First-principles data

| compound | space group | case | functional | remark | volume [Å³/atom] | experiment |
|---|---|---|---|---|---|---|
| TiRuRhMg | F-43m | - | r²SCAN-L | - | 14.6 | - |
| orthorhombic W2Co3Al | Cmmm | -2.4% (001) biaxial strain | EAM (force field) | doubtful: it relaxed to a cell whose proportions differ from the given one's by over 8% | 13.5 | - |
| GaBNP | Pmc21 | -2.4% uniaxial strain along [100] | PBEsol | - | 11.5 | - |
| LaSc2NC2 | P-3m1 | - | WC | - | 14.2 | - |
| Zr2Ni2Sn | Cmmm | +1.5% biaxial strain in the (010) plane | rev-vdW-DF2 | - | 17.9 | unstrained Zr2Ni2Sn (P4/mbm): volume 17.05 Å³/atom (diffraction) |
| monoclinic Cu4AlGaS6 | Cm | +2.4% (001) biaxial strain | HISS | - | 18.8 | - |
| Hf2ZrLiN | P4/mmm | - | r²SCAN-L | - | 17.5 | - |
| AlB2-type ScZn2 | - | - | PET-MAD-S 1.6 (machine-learned potential) | - | 17.1 | - |
| trigonal PtPbBiO6 | P312 | -1.2% (0001) biaxial strain | PBEsol | - | 13.9 | - |
| monoclinic Sc4O4IBr3 | Cm | - | HSE06+D3(BJ) | - | 19.8 | - |
| CsK2TlCl4 | P2/m | - | LDA | - | 30.7 | - |
| rhombohedral Ga4AlP3As2 | R3m | -3% (10-10) biaxial strain | GFN1-xTB (tight binding) | - | 21.8 | - |
| rhombohedral Nb2B | R-3m | - | LDA | - | 13.7 | - |
| tetragonal HfZrV2Ge2 | I4mm | - | PBEsol | - | 16.3 | - |
| CuIn5 | P4/mmm | - | r2SCAN | - | 23.1 | - |
| InAl2PAs2 | Imm2 | at 4 GPa | MACE-MPA-0 (machine-learned potential) | - | 23.1 | - |
| orthorhombic KCa2TaO5 | Immm | - | CAM-B3LYP | - | 14.4 | - |
| orthorhombic YGa | Cmcm | - | r2SCAN | - | 23.9 | volume 23.79 Å³/atom (diffraction) |
| Pb5Au2O8 | I4/mmm | - | r2SCAN | - | 15.9 | - |
| Mg3Pt2CuGa3 | P-62m | - | PBEsol | - | 16.1 | - |
| tetragonal In4BAs5 | I-4 | - | MACE-MPA-0 (machine-learned potential) | - | 26.1 | - |
| NbRuMo | P3m1 | - | PBEsol | - | 15.4 | - |
| orthorhombic NbMoGe2Si2 | Amm2 | - | PBEsol | - | 14.6 | - |
| trigonal Sn3Ge8Pb | P3m1 | - | r2SCAN | - | 27.3 | - |
| monoclinic ZnSbO2F | P21/m | - | LDA | - | 12.6 | - |
| tetragonal ZrIr2Zn | P4/mmm | - | vdW-DF3-opt1 | - | 15.4 | - |
| TiTaAl2 | Cmmm | - | LDA | - | 15.6 | - |
| Ti3Ir2CoAl3 | P-62m | - | r2SCAN | - | 14.6 | - |
| orthorhombic ordered AlP0.75As0.25 | Amm2 | - | r2SCAN | - | 21.1 | - |
| rhombohedral Mg2Pd3In | R-3m | - | MACE-MPA-0 (machine-learned potential) | - | 18.7 | - |
| FrAu3S2 | P-3m1 | - | LDA+SOC | - | 26.7 | - |
| 4H-carborundum | P63mc | - | r2SCAN | - | 10.3 | SiC (27-layer polytype, R3m): volume 10.34 Å³/atom (diffraction) |